[GGA-PBEsol] UCoGa (P-62m), +2.4% biaxial strain in the (0001) plane: cell volume per atom = 16.1 Å^3/atom
[GGA-PBEsol] Zr2PtNiSi4 (Pm): cell volume per atom = 15.5 Å^3/atom
[r²SCAN] ordered Cs0.5K0.5NbO3 (Amm2, orthorhombic): cell volume per atom = 14.2 Å^3/atom
[DFT-LDA] half-Heusler TiCoAs (F-43m): cell volume per atom = 13.8 Å^3/atom
[GGA-PBEsol] Sr2Mg5Si3 (P4mm, tetragonal): cell volume per atom = 23.5 Å^3/atom
[vdW-DF3-opt1] Nb2Cr3N5 (P-6m2): cell volume per atom = 9.1 Å^3/atom
[HSE06+D3] CS2 (P42/mnm, tetragonal): cell volume per atom = 30.9 Å^3/atom
[PET-OMat-S (machine-learned potential)] Cu2Ni3Sn2 (C2/m), -0.75% biaxial strain in the (001) plane: cell volume per atom = 15.9 Å^3/atom
[r2SCAN+D3(BJ)] ordered Zr0.5Ti0.5SeHBr (R3m, rhombohedral): cell volume per atom = 17.9 Å^3/atom
[MACE-MPA-0 (machine-learned potential)] ZrTa5C3Ge3 (P3m1, trigonal): cell volume per atom = 17.4 Å^3/atom
[SCC-DFTB (tight binding)] face-centered cubic Ag, -1.5% equibiaxial strain in (110): cell volume per atom = 19.1 Å^3/atom; vs experiment: unstrained Ag (Fm-3m): volume = 16.87 Å³/atom (diffraction)
[PET-OMAD-S (machine-learned potential)] Li2ScGaSe2Te2 (P1, triclinic): cell volume per atom = 26.3 Å^3/atom
[GGA-PBEsol] AgSbS2 (Pnma), +0.5% biaxial strain in the (010) plane: cell volume per atom = 22.8 Å^3/atom; vs experiment: unstrained AgSbS2 (C2/c): volume = 23.17 Å³/atom (diffraction)
[PET-OMAD-S (machine-learned potential)] Hf2TlC MAX phase, +3% uniaxial deformation along [0001]: cell volume per atom = 17.7 Å^3/atom
[r²SCAN] Ba2SnO2S2 (P21/m, monoclinic): cell volume per atom = 23.7 Å^3/atom
[r2SCAN+D3(BJ)] MgCu2F12 (P-4m2, tetragonal): cell volume per atom = 12.7 Å^3/atom
[HSE12] ordered Hf0.5Zr1.5MoSi2 (Amm2, orthorhombic): cell volume per atom = 16.8 Å^3/atom
[Stillinger-Weber (force field)] ordered CdS0.8Se0.2 (R3m, rhombohedral), -1% equibiaxial strain in (0001): cell volume per atom = 25.0 Å^3/atom
[r²SCAN] PbCdTe2 (C2/m, monoclinic): cell volume per atom = 31.4 Å^3/atom
[PET-OMAD-S (machine-learned potential)] Ti2MoWAg6Al6 (Fmmm), -2.4% uniaxial strain along [010]: cell volume per atom = 15.8 Å^3/atom
[GGA-PBEsol] CoNi3SiGe (P3m1, trigonal), under 6 GPa: cell volume per atom = 10.6 Å^3/atom
[r²SCAN] CaTiIrAl (F-43m, cubic): cell volume per atom = 16.8 Å^3/atom
[EAM (force field)] PdNi2 (C2/m, monoclinic): cell volume per atom = 12.4 Å^3/atom
[r²SCAN] In3Ga4P3Sb4 (R3m, rhombohedral), under 8 GPa: cell volume per atom = 24.7 Å^3/atom